Compound; Symmetry; Case; Functional; Remark; Result; experiment
NaO₂Tb; I4₁/amd; biaxially strained by +1% in the (001) plane, cell otherwise fixed; LDA (VWN); -; maximum spin magnetic moment on a single atom 5.885 μB; -
C₂CdNiO₆; R3̄; biaxially strained by +2% in the (0001) plane, cell otherwise fixed; r2SCAN+rVV10; -; "maximum spin magnetic moment on a single atom 1.723 μB; energy difference ΔE with respect to the unstrained lattice 8.716 meV/atom; mean in-plane stress (negative in compression) 6.654 GPa"; -
α-O; -; pressurized to 4.5 GPa; MN15-L; -; maximum spin magnetic moment on a single atom 0.842 μB; -
La2FeZnO6; R-3; at 5 GPa; r2SCAN-L; -; maximum spin magnetic moment on a single atom 1.686 μB; -
Ba₂O₆RuSc; R3̄m; keeping the Ba₂LaRuO₆ lattice; DFT (PBEsol); doubtful: differences from other cells or methods may come from unequal k-meshes, smearings or other settings; maximum spin magnetic moment on a single atom 1.491 μB; unstrained Ba2O6RuSc (Fm-3m): ordered moment 2.04 μB (for Ru, 3 K, neutron powder diffraction)
BaIrO₆Pd; P312; -; HSE06 hybrid DFT; -; maximum spin magnetic moment on a single atom 1.324 μB; -
VInSbF6; P3; -; TASK; -; maximum spin magnetic moment on a single atom 2.786 μB; -
Mn₂O₆SnZn; R3; -; DFT-LDA; -; maximum spin magnetic moment on a single atom 4.082 μB; -